barium zirconium borate (BaZr(BO$_{3}$)$_{2}$) (space group R$\bar{3}$m), temperature: 300; self-consistent phonons (a learned potential corrected by PBEsol, on DFT's structure as the potential relaxed it when warm); lowest static phonon frequency in the superlattice at 300 K (SCPH, PBEsol-corrected potential): -84 cm-1; static SCPH frequency of the lowest cell-doubling mode at 300 K with a PBEsol-corrected potential: -82 cm-1; lowest optical phonon frequency at Γ in the static limit at 300 K from SCPH with a PBEsol-corrected interatomic potential: -84 cm-1; σ^A (300 K, SCPH, PBEsol-corrected MLIP): 0.29; average atomic volume at 300 K calculated within SCPH on a PBEsol-corrected potential: 13.10 A^3/atom [measured: BaZr(BO3)2 (R3c): volume = 13.07 Å³/atom (diffraction)]
CsBeVO$_{4}$ (space group P$\bar{3}$m1), temperature: 300; self-consistent phonons (a learned potential corrected by PBEsol, on DFT's structure as the potential relaxed it when warm); lowest static phonon frequency in the superlattice at 300 K (SCPH, PBEsol-corrected potential): 8 cm-1; static SCPH frequency of the lowest cell-doubling mode at 300 K with a PBEsol-corrected potential: 8 cm-1; lowest optical phonon frequency at Γ in the static limit at 300 K from SCPH with a PBEsol-corrected interatomic potential: 42 cm-1; static frequency of the lowest zone-center optical phonon, if polar, at 300 K (SCPH, PBEsol-corrected potential): 42 cm-1; σ^A (300 K, SCPH, PBEsol-corrected MLIP): 0.23; average atomic volume at 300 K calculated within SCPH on a PBEsol-corrected potential: 15.72 A^3/atom